When WO3 (P4/nmm) is measured, the volume is 13.83 Å³/atom (diffraction). According to PET-OMat-S (machine-learned potential), WO3 [P4/nmm] has a volume of 14.3 Å3/atom. Measurements on AlN (P63mc) find a volume of 10.43 Å³/atom (diffraction). At the DFT (LDA) level, AlN [P-6m2] shows a volume of 11.2 Å3/atom. At the DFT-PBEsol level, LiAgClBr [P4/mmm] ((100) in-plane biaxial strain of -2.4%) shows a volume of 20.0 Å3/atom. According to DFT-PBEsol, B3NP2 [P3m1] has a volume of 9.7 Å3/atom. According to EAM (force field), TiWAl4 [Amm2] has a volume of 17.0 Å3/atom. According to MACE-MPA-0 (machine-learned potential), CoNiCu [P3m1] (-2.4% uniaxial strain along [11-20]) has a volume of 11.1 Å3/atom. According to DFT (LDA), Pb2GaSbO6 [P4/mmm] has a volume of 12.4 Å3/atom. According to DFT-PBEsol, In2Al2N3As [Cm] has a volume of 15.3 Å3/atom. According to PET-OMAD-S (machine-learned potential), Si5C4Ge [Cm] (+2.4% biaxial strain in the (001) plane) has a volume of 12.3 Å3/atom. At the DFT (r2SCAN) level, GaAlAs2 [P3m1] (+3.6% biaxial strain in the (0001) plane) shows a volume of 24.2 Å3/atom. As measured, MnTe (Fm-3m) has a volume of 26.73 Å³/atom (diffraction). According to DFT-PBEsol, MnTe [P63/mmc] (remark: not the ground state) has a volume of 20.8 Å3/atom. At the PET-MAD-S 1.6+D3(BJ) (machine-learned potential) level, TiWO5 [I4mm] (at 3 GPa) shows a volume of 16.7 Å3/atom. At the PET-OMAD-S (machine-learned potential) level, NiCu5 [C2/m] ((001) in-plane biaxial strain of -2%) shows a volume of 10.8 Å3/atom. As measured, GdCo3B2 (P6/mmm) has a volume of 11.15 Å³/atom (diffraction). At the SevenNet-l3i5 (machine-learned potential) level, GdCo3B2 [P6/mmm] shows a volume of 11.0 Å3/atom. At the PET-MAD-S 1.6 (machine-learned potential) level, Cs2TlGaI3F3 [R3m] shows a volume of 34.8 Å3/atom. At the PET-OMat-S (machine-learned potential) level, ScTaO4 [I-4m2] (+3% [100] uniaxial strain) shows a volume of 13.7 Å3/atom. According to PET-OMat-S (machine-learned potential), Mg4VN4 [P-43m] has a volume of 12.4 Å3/atom. According to rVV10, AlBCSe [P3m1] has a volume of 12.8 Å3/atom. According to WC, Ta2NbC3 [Ima2] has a volume of 12.0 Å3/atom. According to GFN1-xTB (tight binding), WMoS4 [P-6m2] (-3% biaxial strain in the (0001) plane) (remark: doubtful: it relaxed to a cell whose proportions differ from the given one's by over 8%) has a volume of 16.4 Å3/atom. According to DFT-PBE, LaRu2P2 [I4/mmm] has a volume of 17.8 Å3/atom. According to PET-OMat-S (machine-learned potential), FeCo6 [R-3m] has a volume of 11.0 Å3/atom. According to r²SCAN+D3(BJ), CuPt-ordered Ga2PAs [R3m] has a volume of 21.4 Å3/atom. According to DFT (r2SCAN), Nb5Ge3 [I4/mcm] (+2% biaxial strain in the (001) plane) has a volume of 17.2 Å3/atom. According to PET-OMat-S (machine-learned potential), TiNbMo2 [Imm2] (-1.6% uniaxial strain along [100]) has a volume of 16.4 Å3/atom. Experiment gives BaAgAs (P63/mmc) a volume of 27.32 Å³/atom (diffraction). According to SevenNet-l3i5+D3(BJ) (machine-learned potential), BaAgAs [P63/mmc] has a volume of 27.4 Å3/atom. Measurements on ZnTe (F-43m) find a volume of 28.22 Å³/atom (diffraction). According to AM05, ZnTe [P6422] has a volume of 25.3 Å3/atom. In experiments on SrSb2O6 (P-31m), the volume is 14.35 Å³/atom (294 K, diffraction). According to MACE-MPA-0 (machine-learned potential), PbSb2O6-type SrSb2O6 [P-31m] has a volume of 15.0 Å3/atom. Experimentally, unstrained ZnSiO3 (C2/c) has a volume of 11.05 Å³/atom (diffraction). According to SevenNet-l3i5 (machine-learned potential), ZnSiO3 [R32] ((0001) in-plane biaxial strain of -1%) has a volume of 9.1 Å3/atom. In the lab, VN (Fm-3m) shows a volume of 8.79 Å³/atom (diffraction). According to DFT-PBEsol, VN [P63/mmc] has a volume of 8.4 Å3/atom. At the PET-OMAD-S (machine-learned potential) level, BaCuO2 [Cmcm] shows a volume of 16.2 Å3/atom. According to DFT (LDA), Cr3MnSi4 [R3] ((0001) in-plane biaxial strain of -1.6%) has a volume of 11.1 Å3/atom.